Simulation summary

ordered MoSSe0.5Te0.5 (P3m1), (0001) plane strained biaxially by -3%, remaining dimensions unchanged
functional: r2SCAN+D3(BJ)
computed bandgap: 0.71 eV

BaMgCu2P2 (P-3m1), -3% (10-10) biaxial strain
functional: r2SCAN
computed bandgap: 0.00 eV

L12 Ag3In, under uniaxial strain of +3.6% in the [111] direction
functional: r2SCAN
computed bandgap: 0.00 eV

AlB2-type NbB2 (P6/mmm)
functional: MS2
computed bandgap: 0.00 eV
experimental value: band gap = 0 eV (AlB2 type, a metal, no gap)

NbAu (Pnma)
functional: HISS
computed bandgap: 0.00 eV

CaS2C2O6F6 (R-3), +2.4% (0001) biaxial strain
functional: TASK
computed bandgap: 9.20 eV

Pb4MgSe3Te2 (R-3m)
functional: PBE0
computed bandgap: 1.37 eV

alpha-SnS (Pnma), (001) plane strained biaxially by +1.6%, remaining dimensions unchanged
functional: LDA
computed bandgap: 1.14 eV
experimental value: unstrained SnS (Pnma): band gap = 1.06 eV (single crystal, 300 K, indirect, XPS and IPES)

Na6CdS4 (P63mc)
functional: r2SCAN
computed bandgap: 2.59 eV
experimental value: band gap = 2.92 eV (diffuse reflectance)

Ag2CuGa2 (I4mm)
functional: HSE06
computed bandgap: 0.00 eV

ordered TiSi0.75Ge0.25 (P2/m), under uniaxial strain of +3% in the [100] direction
functional: r2SCAN+rVV10
computed bandgap: 0.00 eV

L10 VRh, +1.12% shear deformation between [110] and [001]
functional: PBEsol
computed bandgap: 0.00 eV

SrCaAg2AsP (P-3m1), +3% biaxial strain in the (0001) plane
functional: HSE06
computed bandgap: 0.43 eV

cinnabar (HgS), 1.5 GPa
functional: DD-r2SCANH
computed bandgap: 2.24 eV
experimental value: HgS (α (cinnabar, hexagonal), P3121) at ambient pressure: band gap = 2.0 eV

SrCu2O2 (I41/amd)
functional: vdW-DF3-opt2
computed bandgap: 1.83 eV
experimental value: band gap = 3.2 eV (p-type)

Chevrel-phase Mo3S4, +4.5% shear deformation between [11-20] and [0001]
functional: AM05
computed bandgap: 0.00 eV
experimental value: unstrained Mo3S4 (Mo6PbS8 type, R-3): band gap = 0 eV (a metal, no gap)